{"formula": "orthorhombic nickel monosilicide", "sg": "Pmmn", "case": "(010) surface, 8.2 Å thick layer", "xc": "PBEsol", "E_vac − EF [eV]": 4.94, "measured": "NiSi (Pnma): work function = 4.84 eV"}
{"formula": "cubic Sn4As3P", "sg": "Pm-3m", "xc": "r2SCAN+SOC", "DOS within ~0.4 eV of EF [states/eV per atom]": 0.334}
{"formula": "cubic RuCuAl", "sg": "F-43m", "case": "gallium dopant on an aluminum site (GaAl), substituted fraction x = 1/8", "xc": "PBE", "cell parameter a [angstrom]": 5.680, "mean distance between the dopant and its 4 nearest neighbours [angstrom]": 2.456, "relative change in volume per atom [%]": 0.038}
{"formula": "cubic LiPd2Sn", "sg": "Fm-3m", "case": "zinc dopant on a lithium site (ZnLi), substituted fraction x = 1/8", "xc": "r2SCAN", "ΔE_sub [eV]": 0.42}
{"formula": "In3Se2S", "sg": "Cm", "xc": "r2SCAN+D3(BJ)", "atomic volume [A^3/atom]": 28.5}
{"formula": "cubic CuNi11Al4", "sg": "Pm-3m", "xc": "r2SCAN", "DOS within ~0.4 eV of EF [states/eV per atom]": 0.748, "ΔE_mix vs. Fm-3m Cu3Al and Fm-3m Ni3Al [meV per atom]": -18.02}
{"formula": "rhombohedral elemental antimony", "case": "(0001) surface, 7.4 Å thick layer", "xc": "PBEsol", "surface energy σ [J/m²]": 0.28}
{"formula": "ZnAs", "sg": "Pbca", "case": "(001) surface, 11.5 Å film", "xc": "HSE06@PBE", "calculated band gap [eV]": 1.10, "measured": "bulk ZnAs (Pbca): band gap = 0.9 eV (diffuse reflectance)"}
{"formula": "orthorhombic elemental gallium", "sg": "Cmce", "case": "(001) surface, 6.7 Å thick layer", "xc": "PBEsol", "surface energy σ [J/m²]": 0.57, "measured": "Ga (Cmce): mean surface energy = 0.77 J/m² (293 K)"}
{"formula": "trigonal MgZn3O4", "sg": "P3m1", "case": "neutral interstitial lithium (Li_i), 32-atom host supercell, chemical potentials taken from the elemental phases", "xc": "PBE", "formation energy [eV]": 0.16}
{"formula": "LiPO2H2", "sg": "C2/m", "case": "sheet, 1 layer", "xc": "LDA", "remark": "doubtful: it includes the strain energy of another functional's geometry", "ΔEf [eV atom⁻¹]": -1.54}
{"formula": "rhombohedral Ge3Si3N8", "sg": "R3", "case": "neutral silicon vacancy (VSi), 28 atoms/cell", "xc": "HSE06", "calculated maximum gap around the Fermi energy [eV]": 1.828, "calculated E_gap (HOMO-LUMO) [eV]": 1.474, "net magnetic moment of the simulation cell (spin only) [μ_B]": 4, "highest spin moment of any atom [μ_B]": 0.569}
{"formula": "monoclinic ScGa4Al3N8", "sg": "Pm", "case": "neutral gallium vacancy (VGa) (site 1 of 4), 32 atoms/cell", "xc": "LDA", "remark": "doubtful: the cell, or its vacuum, may be too small for this result", "net magnetic moment of the simulation cell (spin only) [μ_B]": 1, "highest spin moment of any atom [μ_B]": 0.763}
{"formula": "tetragonal In5PAs4", "sg": "I-4m2", "case": "(100) surface, 4.3 Å thick layer", "xc": "PBE", "ionization potential (IP) [eV]": 5.12}
{"formula": "Bi2Sb4Se6Te3", "case": "sheet", "xc": "PBE", "EA [eV]": 4.54}
{"formula": "rhombohedral germanium(II) sulfide", "sg": "R3m", "case": "sheet, 2 ML", "xc": "LDA", "cleavage energy [J/m²]": 0.89}
{"formula": "trigonal SnSi5C6", "sg": "P3m1", "case": "neutral silicon vacancy (VSi) (site 2 of 5), 48-atom host supercell, chemical potentials taken from the elemental phases", "xc": "PBEsol", "remark": "doubtful: the cell isn't fully relaxed", "formation energy [eV]": 7.04}
{"formula": "triclinic In3As2Sb", "sg": "P1", "case": "neutral indium vacancy (VIn) (site 1 of 6), 24-atom host supercell, chemical potentials taken from the elemental phases", "xc": "PBEsol", "formation energy [eV]": 2.10}
{"formula": "trigonal TiSeTe", "sg": "P-3m1", "case": "neutral selenium antisite on the tellurium site (SeTe), 24-atom supercell, +1% in-plane biaxial strain, (0001)-oriented in the ordered crystal's frame, pure-element reservoirs", "xc": "optB88-vdW", "remark": "doubtful: it includes the strain energy of another functional's geometry", "formation energy [eV]": -0.78}
{"formula": "hexagonal bismuth telluride chloride", "sg": "P6_3mc", "case": "antimony dopant on a tellurium site (SbTe), +4.5% biaxial strain in the (0001) plane (indexed on the ordered cell), 25% Sb doping", "xc": "LDA (VWN)", "calculated maximum gap around the Fermi energy [eV]": 0.406, "calculated E_gap (HOMO-LUMO) [eV]": 0.000, "measured": "undoped BiTeCl (polar hexagonal layered, P63mc): band gap = 0.7 eV (optical spectroscopy)"}
{"formula": "trigonal InGaSb2", "sg": "P3m1", "case": "(11-20) surface, 4.5 Å thick layer", "xc": "r2SCAN", "calculated band gap [eV]": 1.49, "measured": "bulk Ga0.5In0.5Sb (alloy, F-43m): band gap = 0.43 eV"}
{"formula": "ScSbSe2Te", "sg": "R3m", "case": "sheet, 1 layer", "xc": "PBE+D3(BJ)", "remark": "doubtful", "EA [eV]": 4.79}
{"formula": "monoclinic ScVAs2Cl2", "sg": "Pm", "case": "sheet, 1 ML", "xc": "LDA", "remark": "doubtful", "E_vac − EF [eV]": 5.29}
{"formula": "trigonal Ti3Co3GeSi2", "sg": "P31m", "case": "neutral titanium vacancy (VTi), 27 atoms/cell", "xc": "PBEsol", "DOS within ~0.4 eV of EF [states/eV per atom]": 0.735}